Calculated properties

Q: What does PBEsol give for cubic CsPbCl3 (Pm-3m) (-1% biaxial strain in the (001) plane)?
A: The calculated density is 4.285 g/cc, the avg. NN distance rNN is 3.011 angstrom, the distance from cesium to the closest atom in its first coordination shell is 3.923 angstrom, the first-shell Cs bond distance (max.) is 3.949 angstrom and the relative change in the (001) interplanar spacing is 0.278 %.
Experiment gives unstrained CsPbCl3 (cubic perovskite, Pm-3m) a density of 4.168 g/cm³ (323 K, X-ray).

Task: estimate the HSE06 result for orthorhombic TlVF8 (No. 38).
Answer: calculated band gap 3.18 eV

Q: What does MS2 give for Ga2Al2P3Sb (R3m)?
A: The volume is 22.3 Å³/atom.

Q: What does SOGGA give for ZnFeIr2 (Fm-3m)?
A: The volume is 13.1 Å³/atom.

Q: What does WC give for orthorhombic Sc4S (No. 64)?
A: The DOS near EF (about ±0.2 eV) is 1.362 states/eV per atom.

Q: What does SevenNet-0 (machine-learned potential) give for cubic ZrRuFeSi (No. 216)?
A: The lowest ω_opt(Γ) (< 0 if imaginary) is 81.63 cm⁻¹.

Task: estimate the PBEsol result for rhombohedral W2Ta3C5 (No. 166).
Answer: volume 10.7 Å³/atom

Task: estimate the PBEsol result for hexagonal U2NiAgSn2 (No. 187).
Answer: volume 19.8 Å³/atom

Q: What does PBEsol give for tetragonal LaNiSi (No. 109) (with the lattice vectors of SmNiSi)?
A: The avg. NN distance rNN is 2.528 angstrom and the ⟨d⟩ from the La site to its 12 NNs is 3.064 angstrom.

Task: estimate the r2SCAN result for CuC4N6 (P42/mnm).
Answer: maximum local spin moment 0.713 μB
As measured, CuC4N6 (Pnnm) has an ordered moment of 1.05 μB (powder, for Cu).

Task: estimate the PBEsol result for monoclinic VFe5S8 (No. 6) (under biaxial strain of -0.8% in the (001) plane).
Answer: volume 14.6 Å³/atom

Task: estimate the PBEsol result for VCl3 (C2/m).
Answer: net magnetic moment μ 0.50 μB/atom

Task: estimate the PET-OMat-S (machine-learned potential) result for hexagonal LaPt (No. 194).
Answer: B0 81 GPa

Task: estimate the HSE06 result for LiCoC4O4 (P-43m) (at 8 GPa).
Answer: calculated minimum direct band gap 5.633 eV

Q: What does PBEsol+U give for tetragonal CrAlF6 (No. 123) (up-up-down spin configuration)?
A: The maximum local spin moment is 2.925 μB.

Task: estimate the r2SCAN result for orthorhombic NiRu3Co2 (No. 38).
Answer: net magnetic moment μ 0.65 μB/atom